Calculated properties

crystal & symmetry & case & experiment & theory & remark & result \\
\hline
PdFeLa$_2$Ge$_4$ & Amm2 & collinear AFM, moments changing sign from one (100) plane to the next & - & SOGGA & doubtful: it includes the strain energy of another functional's geometry & ΔE relative to the FM-initialized calculation -52.37 meV per Fe atom \\
AlRbP & C2/m & -1.6% uniaxial deformation along [010] & - & PET-OMAD-S (machine-learned potential) & - & energy difference ΔE with respect to the unstrained lattice 1.195 meV per atom; longitudinal stress in uniaxial tension (+) or compression (−) -0.971 GPa \\
Bi2Te3 & P-3m1 & +2% biaxial strain in the (0001) plane & unstrained Bi2Te3 (R-3m): volume = 33.95 Å³/atom (diffraction) & GFN1-xTB (tight binding) & - & cell volume per atom 30.7 Å^3/atom \\
SnGeAs$_2$ & I$\bar{4}$2d & - & - & DFT (PBEsol) & - & cell volume per atom 23.9 Å^3/atom \\
CuBSSe & Cc & at 12 gigapascals & - & DFT (r2SCAN) & - & m$_h$* (harmonic average over directions) 0.359 m_0 \\
CdCa$_2$O$_3$ & P$\bar{3}$m1 & constrained to the Ca$_2$MgO$_3$ lattice & - & DFT (PBEsol) & - & average nearest-neighbor distance 2.289 Å; average nearest-neighbor distance at the 6-coordinate Cd site 2.308 Å \\
SnMo$_5$ & Cmmm & constrained to the Ta$_5$Sn lattice & - & DFT (r2SCAN) & - & average nearest-neighbor distance 2.823 Å; average distance from the Mo site to its first coordination shell 3.046 Å \\
BeMnSe$_2$ & P$\bar{4}$m2 & moments aligned ↑↑↓ & - & PBEsol+U & - & calculated band gap E$_g$ 1.81 eV \\